{"compound": "LiAgRuH6", "space_group": "P-6m2", "method": "PBEsol", "remark": "without LO-TO splitting", "top optical phonon [cm-1]": 2041}
{"compound": "VMoN", "space_group": "P4/nmm", "method": "HSE06", "remark": "without LO-TO splitting", "top optical phonon [cm-1]": 655}
{"compound": "RbKMgCl4", "space_group": "I4mm", "method": "PBEsol", "remark": "without LO-TO splitting", "top optical phonon [cm-1]": 294}
{"compound": "β-gallium(II) sulfide", "space_group": "P6_3/mmc", "system": "+1% uniaxial strain along [11-20]", "method": "r2SCAN+D3(BJ)", "remark": "without LO-TO splitting", "top optical phonon [cm-1]": 365, "observed": "unstrained GaS (layered hexagonal, P63/mmc): highest zone-centre phonon = 359 cm⁻¹ (Raman spectroscopy)"}
{"compound": "NiAgIn", "space_group": "F-43m", "method": "PBEsol", "remark": "without LO-TO splitting", "top optical phonon [cm-1]": 205}
{"compound": "AgInSTe", "space_group": "Cc", "method": "HSE06", "remark": "without LO-TO splitting", "top optical phonon [cm-1]": 301}
{"compound": "Zr3Ga5", "space_group": "Pmmm", "method": "HSE06", "remark": "without LO-TO splitting", "top optical phonon [cm-1]": 248}
{"compound": "CaAl2SnO6", "space_group": "R3", "method": "r2SCAN", "remark": "without LO-TO splitting", "top optical phonon [cm-1]": 744}
{"compound": "hcp Au", "space_group": "P63/mmc", "method": "SevenNet-0 (machine-learned potential)", "remark": "without LO-TO splitting", "top optical phonon [cm-1]": 110}
{"compound": "Zr2PdAl3", "space_group": "R-3m", "system": "+1.5% uniaxial strain along [1-100]", "method": "PBEsol", "remark": "without LO-TO splitting", "top optical phonon [cm-1]": 444}
{"compound": "iron disilicide (FeSi2)", "space_group": "P4/mmm", "method": "HSE06", "remark": "without LO-TO splitting", "top optical phonon [cm-1]": 581}
{"compound": "ordered ScSb0.5As0.5", "space_group": "R-3m", "method": "PBEsol", "remark": "without LO-TO splitting", "top optical phonon [cm-1]": 255}
{"compound": "GaAlNAs", "space_group": "P3m1", "method": "SevenNet-l3i5 (machine-learned potential)", "remark": "without LO-TO splitting", "top optical phonon [cm-1]": 610}
{"compound": "Cu2HgO4", "space_group": "I41/amd", "method": "r2SCAN", "remark": "without LO-TO splitting", "top optical phonon [cm-1]": 650}
{"compound": "La2Rh", "space_group": "R-3m", "system": "-1.6% biaxial strain in the (0001) plane", "method": "PBEsol", "remark": "without LO-TO splitting", "top optical phonon [cm-1]": 131}
{"compound": "YMgRh2Ge2", "space_group": "P-3m1", "method": "PBEsol", "remark": "without LO-TO splitting", "top optical phonon [cm-1]": 336}
{"compound": "NaSc2BiO6", "space_group": "R3", "system": "at 16 GPa", "method": "revPBE0+SOC", "remark": "without LO-TO splitting", "top optical phonon [cm-1]": 724}
{"compound": "Fe2Co2PtNi", "space_group": "P4/mmm", "method": "EAM (force field)", "remark": "without LO-TO splitting", "top optical phonon [cm-1]": 285}
{"compound": "ordered Cd0.4Hg0.4Zn0.2Se", "space_group": "R3m", "method": "PET-OMat-S (machine-learned potential)", "remark": "without LO-TO splitting", "top optical phonon [cm-1]": 204}
{"compound": "MnCo2Pt", "space_group": "P4/mmm", "method": "PBEsol", "remark": "without LO-TO splitting", "top optical phonon [cm-1]": 262}
{"compound": "silver indium sulfide (AgInS2)", "space_group": "P3m1", "method": "r2SCAN", "remark": "without LO-TO splitting", "top optical phonon [cm-1]": 335}
{"compound": "Sn3SiGe4", "space_group": "Pmm2", "method": "PBEsol", "remark": "without LO-TO splitting", "top optical phonon [cm-1]": 343}
{"compound": "Al6N5P", "space_group": "P31m", "system": "-2.4% biaxial strain in the (0001) plane", "method": "r2SCAN", "remark": "without LO-TO splitting", "top optical phonon [cm-1]": 773}
{"compound": "PdCu2", "space_group": "C2/m", "system": "+1.2% uniaxial strain along [100]", "method": "MEAM (force field)", "remark": "without LO-TO splitting", "top optical phonon [cm-1]": 208}
{"compound": "AgInGeSe4", "space_group": "I-4", "system": "+0.5% uniaxial strain along [001]", "method": "r2SCAN", "remark": "without LO-TO splitting", "top optical phonon [cm-1]": 273}
{"compound": "NaMgAu2In2", "space_group": "P-3m1", "method": "PET-MAD-S 1.6 (machine-learned potential)", "remark": "without LO-TO splitting", "top optical phonon [cm-1]": 227}
{"compound": "FeCu4S4", "space_group": "I-42m", "system": "at 4.5 GPa", "method": "PBEsol", "remark": "without LO-TO splitting", "top optical phonon [cm-1]": 405}
{"compound": "I8BrCl3", "space_group": "P1", "method": "r2SCAN+D3(BJ)", "remark": "without LO-TO splitting", "top optical phonon [cm-1]": 314}
{"compound": "HfNi3", "space_group": "Pm-3m", "system": "on the lattice of HfIr3", "method": "SOGGA", "remark": "without LO-TO splitting", "top optical phonon [cm-1]": 153}
{"compound": "Cd6Te5Se", "space_group": "Cm", "system": "+1.5% biaxial strain in the (010) plane", "method": "r2SCAN", "remark": "without LO-TO splitting", "top optical phonon [cm-1]": 167}
{"compound": "HgPb3S2Se2", "space_group": "Pmm2", "method": "PBEsol", "remark": "without LO-TO splitting", "top optical phonon [cm-1]": 196}
{"compound": "Sc3Ag2Zn", "space_group": "P4/mmm", "system": "on the lattice of Sc3Ni2Zn", "method": "r2SCAN", "remark": "without LO-TO splitting", "top optical phonon [cm-1]": 267}